{"formula": "WMoTe4", "sg": "Pmmn", "case": "-0.75% uniaxial strain along [001]", "xc": "rVV10", "distance from molybdenum to the furthest atom in its first coordination sphere [angstrom]": 2.765, "avg. transverse strain εT [%]": 0.156}
{"formula": "Nb2V2CN3", "sg": "Cm", "case": "-1% uniaxial strain along [001]", "xc": "GGA-PBE", "computed electronic band gap [eV]": 0.0}
{"formula": "α-Co", "sg": "P6_3/mmc, #194", "xc": "GGA-PBEsol", "density of states within about 0.2 eV of the Fermi energy [states/eV per atom]": 0.855, "average band velocity magnitude at EF [10⁵ m/s]": 3.473, "spin polarization near the Fermi level [%]": -62.26, "max. atomic spin moment ms [μ_B]": 1.580, "observed": "ordered moment = 1.71 μB (powder, for Co)"}
{"formula": "orthorhombic NiFe", "sg": "Fmmm, #69", "xc": "MACE-MPA-0 (machine-learned potential)", "cell volume per atom [Å3/atom]": 11, "observed": "NiFe (P4/mmm): volume = 11.49 Å³/atom (diffraction)"}
{"formula": "tetragonal W2Mo2GeSi7", "sg": "P4mm, #99", "case": "(001) biaxial strain, ε = +1.2%", "xc": "PET-OMat-S (machine-learned potential)", "cell volume per atom [Å3/atom]": 14}
{"formula": "CdZn5O6", "sg": "Cm", "case": "+1.2% biaxial strain in the (100) plane", "xc": "PET-OMAD-S (machine-learned potential)", "cell volume per atom [Å3/atom]": 13}
{"formula": "trigonal ScYAlN3", "sg": "P3m1, #156", "xc": "SCAN", "computed min. direct gap [eV]": 1.894}
{"formula": "orthorhombic SrCo2O3", "sg": "Cmmm, #65", "case": "(010) biaxial strain, ε = +1.6%", "xc": "CHGNet 0.3.0 (machine-learned potential)", "remark": "doubtful: it relaxed to a cell whose proportions differ from the given one's by over 8%", "strain energy [meV per atom]": 1.345, "average in-plane stress (σxx + σyy)/2 (tensile > 0) [GPa]": 0.748}
{"formula": "cubic HfP", "sg": "Fm-3m, #225", "xc": "PET-OMAD-S (machine-learned potential)", "isotropic shear modulus μ (Hill approximation) [GPa]": 65.06, "Hill-averaged Young's modulus [GPa]": 171.1, "single-crystal elastic constant C11 [GPa]": 366.4, "single-crystal elastic constant C12 [GPa]": 47.55, "single-crystal elastic constant C44 [GPa]": 32.05, "Poisson's ratio from the Hill-averaged bulk and shear moduli": 0.315}
{"formula": "rock-salt MgS", "case": "biaxially strained by +3% in the (001) plane, cell otherwise fixed", "xc": "GW (G0W0 from PBE)", "computed electronic band gap [eV]": 3.9}
{"formula": "TaVN2", "sg": "P-6", "xc": "PET-OMat-S (machine-learned potential)", "remark": "without LO-TO splitting", "maximum zone-center phonon frequency (no LO-TO splitting) [1/cm]": 693}
{"formula": "hexagonal SrTiO3", "sg": "P6_3/mmc, #194", "case": "+1% axial strain in the [1-100] direction", "xc": "MACE-MPA-0+D3(BJ) (machine-learned potential)", "strain energy [meV per atom]": -0.292, "longitudinal stress in uniaxial tension (+) or compression (−) [GPa]": 1.402}
{"formula": "orthorhombic Pd2Au", "sg": "Immm, #71", "case": "shear strain of +2.25% between the [100] and [010] directions", "xc": "EAM (force field)", "remark": "without LO-TO splitting", "maximum zone-center phonon frequency (no LO-TO splitting) [1/cm]": 167}
{"formula": "cubic Sn", "sg": "Fm-3m, #225", "xc": "PBEsol+D3(BJ)", "density of states within about 0.2 eV of the Fermi energy [states/eV per atom]": 0.531, "average band velocity magnitude at EF [10⁵ m/s]": 15.07}
{"formula": "Bi2GaInS6", "sg": "P-6m2", "case": "+1.5% uniaxial strain along [0001]", "xc": "SevenNet-0 (machine-learned potential)", "cell volume per atom [Å3/atom]": 25}
{"formula": "B2 RuAl", "case": "(111) biaxial strain, ε = -0.75%", "xc": "GGA-PBEsol", "lattice constant a [angstrom]": 2.966, "mass per unit volume [g/cm^3]": 8.150, "mean nearest-neighbour distance [angstrom]": 2.561, "distance from aluminum to the closest atom in its first coordination shell [angstrom]": 2.561, "distance from aluminum to the furthest atom in its first coordination sphere [angstrom]": 2.590, "lattice strain Δd/d0 of the (111) planes [%]": 0.501, "observed": "unstrained RuAl (Pm-3m): a = 2.992 Å (diffraction); unstrained RuAl (B2, Pm-3m): density = 7.95 g/cm³"}